Simulation summary

At the rigid-ion Morse (force field) level, monoclinic ordered CaTiSn0.5Si0.5O5 (C2) shows a volume of 13 Å³/atom.
According to AM05, orthorhombic Cs2H2FCl3 (Fmm2) (uniaxial strain ε = +1.2% along [100]) has a volume of 29 Å³/atom.
At the r²SCAN level, monoclinic ordered Cs0.5K1.5AuSb (Pm) shows a volume of 36 Å³/atom.
According to r2SCAN+rVV10, tetragonal YNi2Cu4 (I4/mmm) has a volume of 13 Å³/atom.
At the PBEsol+U level, rhombohedral ordered Mg0.75Zn0.25S0.75Te0.25 (R3m) shows a volume of 24 Å³/atom.
At the r²SCAN level, AlGa3N3Sb (Cm) shows a volume of 17 Å³/atom.
At the GFN1-xTB (tight binding) level, indium(III) phosphide (InP) shows a volume of 27 Å³/atom. In the lab, InP (F-43m) shows a volume of 25.03 Å³/atom (diffraction).
According to r²SCAN, orthorhombic Nb5Mo (Cmmm) (uniaxial strain ε = -2.4% along [010]) has a volume of 18 Å³/atom.